First-principles data

compound; symmetry; case; method; remark; result; measured
Sr2CuO2F2; I4/mmm; -; r²SCAN; -; electronic DOS in a window of about ±0.2 eV centered on the Fermi energy 0.103 states/eV per atom; -
CaLuS2; P4/mmm; -; PET-MAD-S 1.6 (machine-learned potential); -; bulk modulus B 82 GPa; -
Sr₂FeO₂F₂; #139; -3.6% uniaxial strain along [110]; GGA-PBEsol; "doubtful; without LO-TO splitting"; highest optical phonon frequency at Γ 551 1/cm; -
Sc₄Fe₃RuIn₄; #44; -; GGA-PBEsol; -; V/N 17.3 Å³ per atom; -
ZrAu5Sb; P4/mmm; on the lattice of ZrPt5Sb; r²SCAN; -; room-temperature resistivity 20.7 μΩ-cm; -
Ge3S4Te2; P-3m1; -; rVV10; -; electronic DOS in a window of about ±0.2 eV centered on the Fermi energy 0.453 states/eV per atom; -
HfZr5Rh4Cu2; I4mm; -; OFR2; -; formation enthalpy -0.56 eV per atom; -
K3BiSe4; Cmmm; -; rev-vdW-DF2; doubtful; electronic DOS in a window of about ±0.2 eV centered on the Fermi energy 0.390 states/eV per atom; -
CuSO4; I-4; -; MACE-MPA-0 (machine-learned potential); doubtful: it relaxed to a cell whose proportions differ from the given one's by over 8%; lowest ω_opt(Γ) (< 0 if imaginary) 94.58 1/cm; -
MgNbPd₆; #123; -; GGA-PBEsol; -; formation enthalpy -0.54 eV per atom; -
Ga₂AlP₂As; #44; -; mTASK; -; me* 0.31 m0; -
MgHg₂Te₃; #36; -; GGA-PBEsol; without LO-TO splitting; highest optical phonon frequency at Γ 245 1/cm; -
In2Ga2Al3Sb7; R3m; -; r²SCAN+rVV10; -; calculated minimum direct band gap 0.211 eV; -
Hf₂RhAu₃; #99; -; HSE06; -; electronic DOS in a window of about ±0.2 eV centered on the Fermi energy 0.347 states/eV per atom; -
β-GaSe; P63/mmc; -; GW (G₀W₀@HSE06); -; calculated minimum direct band gap 2.428 eV; smallest direct gap 1.97 eV (powder, diffuse reflectance)
Sc₂InAlN₄; #10; +1.2% uniaxial strain along [100]; r²SCAN; -; calculated Eg 1.80 eV; -
Ga5Al3TeSe7; P3m1; -2.25% biaxial strain in the (0001) plane, other dimensions held; r²SCAN+D3(BJ); -; lowest ω_opt(Γ) (< 0 if imaginary) 13.44 1/cm; -
C15 TiCo₂; -; +3.6% shear strain between [001] and [110]; PET-MAD-S 1.6 (machine-learned potential); -; "energy relative to the unstrained structure 5.434 meV per atom; shear stress 4.080 GPa"; -
Al₂SiSe; #122; on the lattice of Al2SiTe; LDA; -; calculated Eg 1.19 eV; -
ZnInGaTe₃S; #1; -; GGA-PBEsol; -; formation enthalpy -0.40 eV per atom; -
C₂BrNO; #2; at 4.5 GPa; rVV10; -; calculated minimum direct band gap 1.977 eV; -
KNaPb2Br6; R3; -; GGA-PBEsol; without LO-TO splitting; highest optical phonon frequency at Γ 145 1/cm; -
monoclinic ScOF; -; -; HSE06; -; V/N 11.5 Å³ per atom; volume 11.46 Å³/atom (diffraction)
Mg₂ScSn; #123; -; BEEF-vdW; -; bulk modulus B 55 GPa; -